GeSi4H2 [No. 156]
functional: r²SCAN+D4
V/N: 18 Å^3/atom

Ti4MoB2HTe [No. 12]
functional: DFT-r2SCAN
magnetic moment per atom: 0.0 Bohr magnetons per atom

V5MnBeSi [No. 25]
functional: DFT-r2SCAN
D_calc: 5.87 g/cm^3
ΔE vs. competing phases: 113 meV/atom
crystal binding energy relative to isolated atoms: 4.64 eV atom⁻¹
DOS at the Fermi level: 1.25 per eV per atom

Rb2CuTaTe4 [No. 70]
functional: the study of doping limits (r²SCAN+rVV10, against HSE06's band edges)
p-type pinning level E_pin − E_VBM: -0.57 eV
n-type doping limit below the conduction band minimum: 0.14 eV
lesser of the p-type doping limit above EV and the n-type doping limit below EC: -0.57 eV

CsAgZrSeS2 [P21/m], elements: metals
functional: DFT-r2SCAN
minimum swap energy ΔE_swap over pairs of unlike atoms: 1.55 eV

SrSn2Bi [Cmcm]
functional: r²SCAN+rVV10
V/N: 31 Å^3/atom

eta-Nb3Cr3C
functional: DFT-r2SCAN
bulk elastic modulus: 250 GPa

Zn2TiO4 (zinc orthotitanate) [No. 122], H interstitial
functional: r²SCAN, against HSE06's band edges
donor ionization energy: 1.17 eV
depth of the defect's deepest level from the nearer band edge: 1.17 eV
E_f(H_i⁺) at the VBM referenced to H2(g): -2.13 eV

CuAl2SCl5 [No. 53]
functional: DFT-r2SCAN
D_calc: 2.18 g/cm^3
ΔE vs. competing phases: 65 meV/atom
crystal binding energy relative to isolated atoms: 3.70 eV atom⁻¹

PdCu2Zn5 [No. 139]
functional: DFT-r2SCAN
bulk elastic modulus: 133 GPa

Na7Li [No. 123]
functional: DFT-r2SCAN
D_calc: 0.98 g/cm^3
ΔE vs. competing phases: 11 meV/atom
crystal binding energy relative to isolated atoms: 1.13 eV atom⁻¹
DOS at the Fermi level: 0.46 per eV per atom

Mo3AsTe3 [No. 148], nonmagnetic calculation
functional: DFT-r2SCAN
E_f: -0.2 eV atom⁻¹

CuBe [P213]
functional: DFT-r2SCAN
V/N: 10 Å^3/atom
measured: CuBe (Pm-3m): volume 9.82 Å³/atom (diffraction)

AgAl3As2S2 [No. 26]
functional: DFT-r2SCAN
magnetic moment per atom: 0.0 Bohr magnetons per atom

Ti3WC4 [No. 194]
functional: DFT-PBEsol
theoretical band gap: 0.0 eV

CsKBa5Nb8O26 [No. 123]
functional: DFT-r2SCAN
magnetic moment per atom: 0.0 Bohr magnetons per atom

BaLaGa3O7 [No. 35]
functional: DFT-r2SCAN
magnetic moment per atom: 0.0 Bohr magnetons per atom

Pb2IrO4 [No. 55]
functional: r²SCAN, with faces that a learned potential relaxed and DFT didn't
formation energy of a 5 nm nanoparticle from MLIP-relaxed slabs (no DFT relaxation): -0.983 eV atom⁻¹

RhAu2Hg2Cd3 [No. 12]
functional: DFT-PBEsol
E_f: -0.1 eV atom⁻¹

Fe4SiAs2 [No. 140]
functional: DFT-r2SCAN
E_f: 0.0 eV atom⁻¹

Pd6AsS [No. 14]
functional: DFT-HSE06
theoretical band gap: 0.0 eV

TeSO5 [No. 2]
functional: r²SCAN+D4
theoretical band gap: 4.0 eV

HgAl16Sn7O32 [No. 6]
functional: r²SCANh
V/N: 14 Å^3/atom

HfSnN2 [R3m]
functional: DFT-HSE06
theoretical minimum direct energy gap: 2.36 eV
theoretical Eg^SOC: 1.57 eV
D_calc: 8.32 g/cm^3
ΔE vs. competing phases: 372 meV/atom

Co2Zr25Br48 [No. 160], (10-11) facet
functional: r²SCAN+rVV10
specific surface energy: 0.5 J/m²

Sr3P2 (strontium phosphide) [No. 206]
functional: DFT-r2SCAN
theoretical band gap: 1.7 eV

BaNb7O9 [P4/mmm]
functional: DFT-r2SCAN
magnetic moment per atom: 0.0 Bohr magnetons per atom

HfTaB3 [Cmcm], (111) surface
functional: DFT-r2SCAN
specific surface energy: 3.2 J/m²

CaIn2O4 (calcium indate) [No. 227]
functional: PBEsol, with faces that a learned potential relaxed and DFT didn't
formation energy of a 5 nm nanoparticle from MLIP-relaxed slabs (no DFT relaxation): -1.908 eV atom⁻¹

Mn2SnO6 [No. 162]
functional: DFT-r2SCAN
theoretical dE_g/d ln V: -3.84 eV
bandgap shift per unit pressure: 16.8 meV per GPa
theoretical dE_g^dir/d ln V: -4.34 eV
relative gain in the moments on expanding the lattice by 1% in volume: 0.27 %

K3Pt3Si2Bi [No. 189]
functional: DFT-PBEsol
shear elastic modulus: 20 GPa
Young modulus: 56 GPa

Cu5GaRuV6O23 [No. 4]
functional: r²SCAN+U+rVV10
bulk elastic modulus: 92 GPa